DFT (r2SCAN) gives chalcopyrite BeSnP2 a bulk modulus K of 79 GPa.
DFT (r2SCAN) predicts that CaTiO3 (space group R-3) has a bulk modulus K of 150 GPa. In the lab, CaTiO3 (perovskite, Pnma) shows a bulk modulus of 177 GPa (adiabatic).
DFT-PBEsol predicts that LiTlS (space group #129) has a bulk modulus K of 26 GPa.
r2SCAN+rVV10 predicts that indium monotelluride (space group #194) has a bulk modulus K of 48 GPa. When InTe (I4/mcm) is measured, the bulk modulus is 28.7 GPa (high-pressure diffraction).